First-principles data

Crystal & Space group & System & Functional & Remark & Result & experiment \\
\hline
AgMg$_3$Ca$_4$Sr$_4$ & P1 & - & PET-OMat-S (machine-learned potential) & - & formation energy -0.1 eV/atom & - \\
AgNa$_2$SbCl$_6$ & R3 & neutral O in an interstitial position, 40-atom simulation cell, with respect to the elemental phases & DFT-HSE06 & doubtful: it includes the strain energy of another functional's geometry & formation energy 0.9 eV & - \\
Mg2HfPt3 & P-3m1 & neutral Pt-on-Hf antisite, 36-atom cell & DFT-PBEsol & - & density of states within about 0.4 eV of the Fermi level 0.449 states/eV per atom & - \\
α-cristobalite BeF$_2$ & P4$_1$2$_1$2 & O substituting for F, 1 of 16 replaced & r2SCAN+D3(BJ)-ATM & - & net spin moment of the cell 1 μB; largest spin moment on one atom 0.738 μB & - \\
Ga$_3$Sc$_{10}$Sb$_3$ & P-62m & neutral Sc-on-Sb antisite, calculated in a cell of 32 atoms & DFT-r2SCAN & - & mean outward shift of the defect site's first shell of neighbours -0.006 Å; largest shift of a host atom 0.227 Å & - \\
Sm$_2$O$_2$S & P-3m1 & - & DFT-PBEsol & - & volume 17 Å³/atom & volume 17.64 Å³/atom (diffraction) \\
SnCu$_2$SSe$_2$(1 1 0) surface & Cmc2$_1$ & 5.9 Å thick & DFT-r2SCAN & - & ionization potential 5.2 eV & - \\
GeGa$_4$Se$_7$ & Pc & As substituting for Se (site 2 of 7), 1 of 28 replaced & DFT-r2SCAN & - & lattice constant a 7.589 Å; lattice constant b 6.812 Å; lattice constant c 13.04 Å; mean distance from the doped site to its 3 nearest neighbours 2.432 Å; change in volume per atom 0.206 % & - \\
Al$_3$Ni$_5$ & Cmmm & Au substituting for Ni (next to 6 Al and 6 Ni), 1 of 20 replaced & SG4 & - & density of states within about 0.4 eV of the Fermi level 0.471 states/eV per atom & - \\
MoSi2-type Ti2Pd & I4/mmm & Ag substituting for Ti, 1 in 18 & DFT-PBEsol & - & density of states within about 0.4 eV of the Fermi level 0.901 states/eV per atom & - \\
Ru$_5$NbSi$_4$(1 1 0) surface & P4/mmm & 8.2 Å thick & PET-OMAD-S (machine-learned potential) & - & surface energy 2.2 J/m2 & - \\
ordered Sn$_{0.5}$Ge$_{0.5}$Se$_{0.25}$Te$_{0.75}$ & R3m & Li substituting for Ge (next to 3 Se and 3 Te), 1 of 8 replaced & rev-vdW-DF2 & - & substitution energy -1.2 eV & - \\
6R-CaSi$_2$ & R-3m & - & optB88-vdW & - & density of states within about 0.4 eV of the Fermi level 0.176 states/eV per atom & - \\
PtMg$_2$Ca & Pnma & neutral Ca vacancy, 32-atom simulation cell, with respect to the elemental phases & PET-OMAD-S (machine-learned potential) & - & formation energy 2.0 eV & - \\
Nb(1 1 1) surface & Fd-3m & 6.6 Å thick & HSEsol & doubtful: it includes the strain energy of another functional's geometry & surface energy 2.8 J/m2 & Nb (Im-3m): mean surface energy 2.1 J/m² (high temperature, near melting point) \\
ZrRb$_2$Cl$_4$Br$_2$(0 1 0) surface & C2/m & 3.6 Å thick & PET-OMAD-S+D3(BJ) (machine-learned potential) & doubtful & surface energy 0.2 J/m2 & - \\